DFT results

Q: What does r2SCAN give for Na2S4SiSr (I-42m)?
A: The calculated density is 2.57 g/cc, the E_hull (compound itself excluded from the hull) is 51 meV atom⁻¹ and the cohesive energy E_c is 4.04 eV per atom.
Experimentally, Na2S4SiSr (trigonal, R3c) has a density of 2.638 g/cm³ (calculated from X-ray cell).

Q: What does r2SCAN give for dihydroxyaluminum sodium carbonate (NaAl(CO3)(OH)2) (Imma)?
A: The calculated density is 2.45 g/cc, the E_hull (compound itself excluded from the hull) is -11 meV atom⁻¹ and the cohesive energy E_c is 5.09 eV per atom.
When it is measured, the density is 2.4 g/cm³ (printed as relative density).

Task: estimate the r2SCAN+rVV10 result for the tin selenide SnSe3 (C2/m).
Answer: net magnetization 0.00 Bohr magnetons per atom

Q: What does HSE06, with r2SCAN's spin-orbit correction give for ZnAlSbTe (Pmn21) (light: 520, lifetime: 1, gap: HSE06, bands: semilocal)?
A: The computed energy gap of the cell's light-absorbing material is 1.98 eV.

Task: estimate the r2SCAN result for the yttrium zirconium nitride YZr2N (Cmmm).
Answer: net magnetization 0.00 Bohr magnetons per atom

Task: estimate the r2SCAN result for the (010) face of NSbTi3 (Cmcm).
Answer: surface energy 1.27 J/m^2

Task: estimate the r2SCAN+rVV10 result for intermetallic LaIn2Bi2 (Cmcm).
Answer: E_form -0.52 eV per atom

Q: What does HSE06 give for Al4C4Si (Pnma)?
A: The computed VBM–CBM gap is 2.04 eV.
In the lab, Al4C4Si (hexagonal wurtzite-type Al4C4Si, P63mc) shows a band gap of 2.5 eV (phase modulated spectroscopic ellipsometry).